Simulation summary

| Formula | Symmetry | Case | Functional | Remark | Result | experiment |
|---|---|---|---|---|---|---|
| C6H16CoN10O8 | No. 2 | +3.6% biaxial strain parallel to (001), zero out-of-plane strain | r2SCAN+D3(BJ) | - | net spin moment 0.1 Bohr magnetons per atom | - |
| ScPt2Cd | No. 123 | - | DFT-HSE06 | - | electronic DOS in a window of about ±0.2 eV centered on the Fermi energy 0.208 states/eV per atom; mean Fermi speed 10.06 10⁵ m/s | - |
| C10H22MnN4O16P4 | No. 2 | at 5 GPa | HSEsol | - | theoretical bandgap energy 4.5 eV | - |
| F | No. 69 | - | HSE06+D3 | - | theoretical bandgap energy 6.0 eV | - |
| WN2 | R-3m | - | WC | - | electronic DOS in a window of about ±0.2 eV centered on the Fermi energy 0.398 states/eV per atom; mean Fermi speed 4.792 10⁵ m/s | - |
| Sc3Cd2In | No. 123 | +2.4% biaxial strain parallel to (100), zero out-of-plane strain | DFT-r2SCAN | - | electronic DOS in a window of about ±0.2 eV centered on the Fermi energy 0.859 states/eV per atom; strain energy 10.79 meV per atom; direction-averaged in-plane stress σip (positive for tension) 3.339 GPa | - |
| SiCl4 | No. 217 | at 2 GPa | HSE06+D3 | - | theoretical bandgap energy 7.2 eV | - |
| RuMo3 | No. 11 | - | DFT-r2SCAN | - | V/N 15 Å³/atom | - |
| Ac2O3 | No. 164 | -3% biaxial strain parallel to (0001), zero out-of-plane strain | HSEsol | - | theoretical bandgap energy 4.9 eV | - |
| MoMnAs | No. 129 | - | DFT (LDA) | not the ground state; doubtful: it includes the strain energy of another functional's geometry | ΔHf 0.1 eV per atom | - |
| CaTiO3 | No. 99 | - | rev-vdW-DF2 | doubtful | hole effective mass (harmonic mean over directions) 1.304 m_e | - |
| Ta3Cr7FeAl | No. 156 | - | DFT-r2SCAN | - | ΔHf 0.1 eV per atom | - |
| Au4In3Sb | No. 65 | - | DFT-HSE06 | doubtful: it includes the strain energy of another functional's geometry | ΔHf -0.1 eV per atom | - |
| Ti3V3MoCo | No. 148 | - | MACE-MPA-0 (machine-learned potential) | - | ΔHf -0.1 eV per atom | - |
| ScRuCuSn | No. 216 | lattice parameters set to ScCoCuSn values | LAK | - | electronic DOS in a window of about ±0.2 eV centered on the Fermi energy 0.620 states/eV per atom; mean Fermi speed 4.615 10⁵ m/s | - |
| Mo3PtS7Te | No. 6 | +1.2% strain applied along the [100] axis | GFN1-xTB (tight binding) | doubtful: it relaxed to a cell whose proportions differ from the given one's by over 8% | V/N 19 Å³/atom | - |
| Ti3Ru2Ir | No. 139 | I4/mmm ordering, 56% unlike pairs | DFT-r2SCAN | - | ΔHf -0.9 eV per atom | - |
| PbZrP2O8 | No. 12 | lattice parameters set to BaZrP2O8 values | DFT-HSE06 | - | theoretical bandgap energy 5.6 eV | - |
| Ta3Os | Pm-3n | - | PET-OMat-S (machine-learned potential) | - | bulk elastic modulus 243 GPa | - |
| Ta2NbIr3Ga3 | No. 38 | Amm2 ordering, 67% unlike pairs | OFR2 | doubtful: it includes the strain energy of another functional's geometry | ΔHf -0.6 eV per atom | - |
| LaPdIn | No. 187 | - | DFT-HSE06 | - | electronic DOS in a window of about ±0.2 eV centered on the Fermi energy 0.780 states/eV per atom; mean Fermi speed 4.587 10⁵ m/s | - |
| Cr4SiN3 | No. 194 | - | DFT-HSE06 | not the ground state | theoretical bandgap energy 0.0 eV | - |
| La2Ni2O7 | No. 227 | - | PET-MAD-S 1.6 (machine-learned potential) | - | V/N 12 Å³/atom | - |
| Ag5Li3 | No. 123 | - | PET-MAD-S 1.6 (machine-learned potential) | - | V/N 18 Å³/atom | - |
| Co2PtMn | No. 47 | - | DFT-PBEsol | not the ground state | electronic DOS in a window of about ±0.2 eV centered on the Fermi energy 1.593 states/eV per atom; mean Fermi speed 2.154 10⁵ m/s; near-EF spin polarization 3.46 %; largest single-site spin moment (m_max) 1.467 μB; orbital magnetic moment of the most magnetic element 0.001 μB | - |
| InPO4 | No. 180 | - | DFT-PBEsol | - | V/N 18 Å³/atom | InPO4 (Cmcm): volume 11.75 Å³/atom (diffraction) |
| 1T-VTe2 | P-3m1 | -3% biaxial strain in the (0001) plane | LDA+SOC | - | net spin moment 0.1 Bohr magnetons per atom | - |
| BaCd4GeSi2 | No. 123 | - | DFT-r2SCAN | - | V/N 24 Å³/atom | - |
| LaLiIn5 | No. 123 | - | DFT-PBEsol | - | ΔHf -0.4 eV per atom | - |
| NpCuTe2 | No. 14 | - | DFT-PBEsol | - | net spin moment 1.0 Bohr magnetons per atom | - |
| C4HN5 | No. 14 | +0.5% strain applied along the [100] axis | DD-RSH-CAM | - | theoretical minimum vertical band gap 7.053 eV | - |
| Sn3S2Te | P-3m1 | on the lattice of Pb3S2Te | DFT-HSE06 | - | theoretical minimum vertical band gap 0.221 eV | - |